crystal & symmetry & system & theory & remark & calculated smallest direct gap [eV] & experimental value \\
\hline
monoclinic GaAlO$_3$ & C2/m & - & HSE06@PBE & - & 5.354 & GaAlO3 (alloy, R-3c): band gap = 6.45 eV (film, XPS energy-loss onset) \\
WSeTe & Pnma & - & HSE06@PBE & - & 1.279 & - \\
3R-MoSSe & - & - & HSE06 & - & 2.033 & - \\
zinc telluride (ZnTe) & - & slab model of the (10$\bar{1}$0) surface, ca. 11 Å thick, outermost tellurium exchanged for sulfur & HSE06@PBE & - & 2.278 & - \\
SnGeO4 & P-421m & - & GGA-PBE & - & 0.787 & - \\
Mg$_4$H$_2$O$_5$ & P$\bar{3}$m1 & - & r²SCAN+rVV10 & - & 5.162 & - \\
MgCd$_4$S$_4$Te(100) surface & I$\bar{4}$m2 & 8.6 Å thick layer & HSE06 & - & 1.953 & - \\
BaAl2Te4 & I422 & (100) surface, 16.9 Å film & r²SCAN & - & 2.074 & - \\
germanium(IV) oxide (GeO$_2$) & P4$_3$2$_1$2 & (100) surface, 5.0 Å thick layer & HSE06 & - & 5.377 & bulk GeO2 (rutile, P42/mnm): band gap = 4.68 eV (10 K, optical absorption) \\
α′-digallium trisulfide(010) surface & Cc & 6.4 Å thick layer & HSE06@PBE & - & 3.136 & bulk Ga2S3 (monoclinic, Cc): band gap = 3.05 eV (single crystal, 300 K, thermoreflectance) \\
ordered Mg$_{0.5}$Zn$_{0.5}$O(11$\bar{2}$0) surface & R3m & 8.1 Å thick layer & HSE06 & - & 3.659 & Mg0.5Zn0.5O (alloy, P63mc): band gap = 4.5 eV (film) \\
Hf3ZrS4Se4 & Pm & sheet, 2 layers & PBE+D3(BJ) & - & 0.614 & - \\
B$_2$NP(11$\bar{2}$0) surface & P3m1 & 5.8 Å thick layer & HSE06@PBE & - & 1.812 & - \\
GeSiO4 & P21212 & (010) surface, 4.7 Å film & HSE06@PBE & - & 5.643 & - \\
titanium orthosilicate (TiSiO$_4$) & Cmmm & (100) surface, 12.6 Å thick layer & GGA-PBE & - & 1.401 & - \\
TeSeO6 & C2 & sheet, 1 layer & r²SCAN+D4 & - & 3.427 & - \\
zinc-blende SiGe & F-43m & (110) surface, 7.8 Å film, hydrogen-capped & HSE06@PBE & - & 1.844 & - \\
3R-indium(II) selenide & - & two-dimensional (2D) nanosheet, layer count 1 & HSE06 & - & 2.489 & bulk InSe (rhombohedral, R3m): smallest direct gap = 1.35 eV \\
SnGeTe2 & P4/mmm & (110) surface, 12.2 Å film & HSE06 & - & 0.847 & - \\
InSb & - & (110) film, about 12 Å thick, with As for the outermost Sb & HSE06@PBE & - & 0.873 & - \\
Ba2Te3 & I41md & (110) surface, 7.0 Å film & HSE06 & - & 1.380 & - \\
rock-salt stannous telluride(001) surface & - & 9.4 Å thick layer & rSCAN & - & 0.258 & bulk SnTe (rock salt, Fm-3m): band gap = 0.18 eV \\
alpha-alane (aluminum trihydride) & - & (11$\bar{2}$0) surface, 6.7 Å thick layer & PBE0@PBE & - & 4.358 & bulk AlH3 (R-3c): optical gap = 3.72 eV (powder, UV-vis diffuse reflectance absorption edge) \\
disilicon dinitride oxide (Si$_2$N$_2$O) & - & slab model of the (110) surface, ca. 9 Å thick, outermost nitrogen exchanged for antimony & HSE06@PBE & - & 2.428 & - \\
w-boron nitride(11$\bar{2}$0) surface & - & 5.1 Å thick layer & HSE06@PBE & - & 5.433 & BN (hexagonal (h-BN), P63/mmc): smallest direct gap = 6.45 eV (film, doped, 300 K, photocurrent excitation spectroscopy) \\
diindium trioxide (In$_2$O$_3$) & Pbcn & (010) surface, 11.1 Å thick layer & GGA-PBEsol & - & 0.321 & bulk In2O3 (cubic, Ia-3): band gap = 2.8 eV (direct) \\
ordered InBr$_{0.5}$I$_{0.5}$(010) surface & Amm2 & 11.6 Å thick layer & HSE06 & - & 2.062 & - \\
BaCdAsF(100) surface & P4/nmm & 8.8 Å thick layer & WC & - & 0.933 & - \\
ordered Mg$_{0.5}$Cd$_{0.5}$Cl$_2$ & C2/m & - & r²SCAN & - & 4.771 & - \\
KAgSb2S4 & C2 & - & r²SCAN+D4 & - & 1.193 & - \\
boron monoarsenide (BAs) & P$\bar{6}$m2 & - & GGA-PBE & - & 0.640 & BAs (F-43m): smallest direct gap = 4.12 eV (298 K, ellipsometry) \\
vacancy-ordered double perovskite dicesium tin hexaiodide(111) surface & - & 20.0 Å thick layer & PBEsol+D3 & doubtful: the gap is so narrow that the bands may be crossed or inverted & 0.057 & - \\